DFT results

In experiments on ZnTa2O6 (Pbcn), the band gap is 4.36 eV. With DFT (LDA), we obtain for ZnTa2O6 (space group P42/mnm) a calculated min. direct gap of 2.81 eV.
With PBE+D3, we obtain for lithiophilite (MnLiPO4) (remark: D3 may have made this false) a calculated min. direct gap of 2.48 eV.
Calculations on FeLa4Sb2S10 (space group Pbcm, #57) (r2SCAN-optimized structure) with B3LYP yield a calculated min. direct gap of 2.31 eV.
In experiments on Li2In2SiSe6 (Cc), the band gap is 2.54 eV (powder). With G₀W₀@PBE, we obtain for Li2In2SiSe6 (space group Cc) (on the r2SCAN+rVV10 structure) a calculated min. direct gap of 2.76 eV.
Calculations on inverse spinel Fe2NiO4 (space group Imma, #74) with DFT (r2SCAN) yield a calculated min. direct gap of 0.92 eV.
With HSE06+D3, we obtain for ZnCs2Ge3S8 (space group P21/c, #14) (remark: it relaxed far from the starting structure) a calculated min. direct gap of 3.27 eV.
With r2SCAN+D4, we obtain for FeSb2O4 (space group P42/mbc) a calculated min. direct gap of 0.15 eV.
Calculations on zircon-type CrYO4 with HSEsol yield a calculated min. direct gap of 2.25 eV.